Simulation summary

With r2SCANh, we obtain for Li3O(N3) (R3m) an average volume per atom of 10.4 Å^3/atom. With PBE, we obtain for UTc2Sn (Fm-3m) an average volume per atom of 18.4 Å^3/atom. Measurements on Gd1 Mg2 (Fd-3m) find a volume of 26.04 Å³/atom (diffraction). With PBE, we obtain for Gd1 Mg2 (#191) an average volume per atom of 26.5 Å^3/atom. With r2SCAN, we obtain for B6 Ir1 Mo2 (#63) an average volume per atom of 9.3 Å^3/atom.